| crystal | space group | system | method | remark | result | experiment |
|---|---|---|---|---|---|---|
| magnesium titanium hydride (Mg<sub>7</sub>TiH<sub>16</sub>) | Fm-3m | - | HSE06 | - | average DOS within approximately ±0.4 eV of the Fermi level 0.029 states/eV per atom; largest single-site spin moment (m<sub>max</sub>) 0.975 μ_B | - |
| intermetallic TiV<sub>3</sub> | P4/nmm | (101) face, 8.7 Å thick | PBEsol | - | calculated energy gap 0.0 eV | - |
| NaCl-type ScSe | - | Ta<sub>Sc</sub>, substituted fraction x = 1/16 | rev-vdW-DF2 | doubtful: it includes the strain energy of another functional's geometry | substitution energy 3.5 eV | - |
| niobium zirconium boride (Nb<sub>2</sub>Zr<sub>2</sub>B<sub>3</sub>) | C2/m | - | PET-OMAD-S (machine-learned potential) | - | heat of formation -0.5 eV per atom | - |
| HfZrGe2 | Pmc21 | Ga substituting for Ge (next to 2 Ge, 4 Hf and 3 Zr), 1 in 16 | HSE06 | doubtful: it includes the strain energy of another functional's geometry | substitution energy 0.0 eV | - |
| barium gold zinc phosphide (Ba<sub>3</sub>Au<sub>2</sub>Zn<sub>2</sub>P<sub>4</sub>) | P-3m1 | Hg<sub>Zn</sub>, substituted fraction x = 1/8 | r²SCAN | - | average DOS within approximately ±0.4 eV of the Fermi level 0.141 states/eV per atom | - |
| intermetallic Ag<sub>8</sub>Sn<sub>3</sub> | C2/m | (100) face, 4.5 Å thick | PBEsol | - | vacuum work function 4.3 eV | - |
| intermetallic TaMo<sub>2</sub> | I4/mmm | neutral Ta<sub>Mo</sub>, 27-atom host supercell, Ta-rich regime | SevenNet-0 (machine-learned potential) | - | energy of formation -0.5 eV | - |
| intermetallic Fe<sub>3</sub>Ga<sub>2</sub> | R-3m | (11-20) face, 6.1 Å thick | PBEsol | - | mean nearest-neighbour distance 2.415 Å; slab thickness between the outermost nuclei 4.302 Å; shortest interatomic contact 2.388 Å | - |
| intermetallic Hf<sub>2</sub>MnRh | P4/mmm | (110) face, 8.9 Å thick | optB88-vdW | doubtful: it includes the strain energy of another functional's geometry | specific surface energy 2.4 J/m2 | - |
| intermetallic Zr<sub>4</sub>PtAg | P4/mmm | - | BEEF-vdW | - | average DOS within approximately ±0.4 eV of the Fermi level 0.661 states/eV per atom | - |
| D022 TiAl<sub>3</sub> | - | Zr<sub>Al</sub> (site 1 of 2), substituted fraction x = 1/27 | r²SCAN+SOC | - | substitution energy 0.5 eV | - |
| La4PdNi | P4/mcc | (101) surface, 7.1 Å film | HSE06 | - | calculated energy gap 0.0 eV | - |
| layered LiMoO<sub>2</sub> | R-3m | (10-10) face, 8.0 Å thick | SOGGA | doubtful: it includes the strain energy of another functional's geometry | specific surface energy 1.9 J/m2 | - |
| Sr2FeO3 | Immm | (001) surface, 12.4 Å film | HSE06 | doubtful | calculated energy gap 1.4 eV | - |
| CdZn3Te4 | R3m | Al substituting for Cd, 1 in 4 | r²SCAN+SOC | doubtful: it includes the strain energy of another functional's geometry | substitution energy 1.2 eV | - |
| SbNbO4 | C2/c | - | r²SCAN | - | volume 13 Å3/atom | SbNbO4 (Pna21): volume = 13.47 Å³/atom (diffraction) |
| MgZn<sub>3</sub>Bi<sub>2</sub>Sb<sub>2</sub>N<sub>8</sub> | P1 | - | r²SCAN | - | electron effective mass m* 0.69 m0 | - |
| Ir5Pt | P4/mmm | (101) surface, 10.6 Å film | r²SCAN | - | calculated energy gap 0.0 eV | - |
| intermetallic Ti<sub>2</sub>FeIr | P4/mmm | neutral Fe<sub>Ti</sub>, 32-site supercell | PBEsol | - | mean outward displacement of first-shell atoms from the defect site -0.015 Å; maximum displacement of a host atom from its unrelaxed position 0.094 Å | - |
| ordered Cd<sub>0.6</sub>Zn<sub>0.4</sub>Te | I-4m2 | (100) face, 4.5 Å thick | HSE06 | - | ionization potential 5.8 eV | - |
| lanthanum hafnium arsenide (La<sub>4</sub>HfAs<sub>5</sub>) | I4 | (100) face, 4.7 Å thick | optB88-vdW | doubtful: it includes the strain energy of another functional's geometry | specific surface energy 1.2 J/m2 | - |
| KVS<sub>2</sub>O<sub>8</sub> | R-3 | N<sub>O</sub> (4-fold site), substituted fraction x = 1/32 | PBEsol | - | net μ<sub>spin</sub> per cell 7 μ_B; largest single-site spin moment (m<sub>max</sub>) 1.530 μ_B | - |
| intermetallic TaPt | P4/nmm | - | EAM (force field) | doubtful: it relaxed to a cell whose proportions differ from the given one's by over 8% | bulk modulus B<sub>0</sub> 191 GPa | - |